Ba₂HfTaO₆ (P4/mmm), -2% biaxial strain in the (110) plane by r2SCAN -> volume 13.7 Å³/atom
Ti₅Se₄ (I4/m) by SOGGA -> volume 17.3 Å³/atom
Ba₅YC₆ (C2/m), at 2 GPa by PBEsol -> volume 21.3 Å³/atom
BaCuSn₃ (I4mm) by SevenNet-l3i5 (machine-learned potential) -> volume 27.6 Å³/atom
In₄Al₂N₃As₃ (P3m1), at 1.5 GPa by r2SCAN -> volume 19.3 Å³/atom
SrBi₂O₆ (P3̄1m), at 2.5 GPa by MS-PBEl -> volume 16.2 Å³/atom; vs observed: SrBi2O6 (P-31m) at ambient pressure: volume 15.77 Å³/atom (diffraction)
FeIn₄ (Im3̄m) by optB86b-vdW -> volume 23.1 Å³/atom
Co3Ni4Pt (P2/m) by PBEsol -> volume 11.1 Å³/atom
Mo₂WN (P6₃/mmc) by r2SCAN -> volume 13.2 Å³/atom
Nb₅W₄ (I4/mmm) by PBEsol -> volume 16.6 Å³/atom
Sr₂SnH₈ (C2/m), -1% biaxial strain in the (001) plane by r2SCAN -> volume 14.4 Å³/atom
BaCu4Se3 (Cmcm) by SevenNet-0 (machine-learned potential) -> volume 20.4 Å³/atom
B2 CoFe (Pm-3m), +1.6% uniaxial strain along [001] by PET-OMat-S (machine-learned potential) -> volume 11.5 Å³/atom; vs observed: unstrained CoFe (Pm-3m): volume 11.66 Å³/atom (diffraction)
V₃NbW₂Ag₂ (Pmm2), at 3 GPa by PBEsol -> volume 15.0 Å³/atom
Sn₂Cd₃Se₂Te₃ (R3̄m) by r2SCAN -> volume 27.6 Å³/atom
VReSe3Te (Pm), -1% biaxial strain in the (001) plane by rev-vdW-DF2 -> volume 21.3 Å³/atom
LaOs4As12 (Im-3) by PET-OMat-S (machine-learned potential) -> volume 19.0 Å³/atom
Rh₄Zn₃Sb (I4/mmm) by PET-MAD-S 1.6 (machine-learned potential) -> volume 14.1 Å³/atom
MgGa₆Al (P4/mmm), at 10 GPa by HSE06 -> volume 15.8 Å³/atom
In3GaSe4 (R3m), +2% biaxial strain in the (0001) plane by rev-vdW-DF2 -> volume 29.3 Å³/atom
Ba₂NiAg₃Si₂ (P3m1), at 6 GPa by HSE06 -> volume 22.0 Å³/atom
TaBi2PO10 (Fmmm), at 8 GPa by PBEsol -> volume 11.8 Å³/atom
Ca₂Ir₄ZnPb₃ (P4̄m2) by HSE06 -> volume 21.5 Å³/atom
ordered Ge₁.₅Si₁.₅C (Pm), +0.5% biaxial strain in the (001) plane by PET-MAD-S 1.6 (machine-learned potential) -> volume 16.3 Å³/atom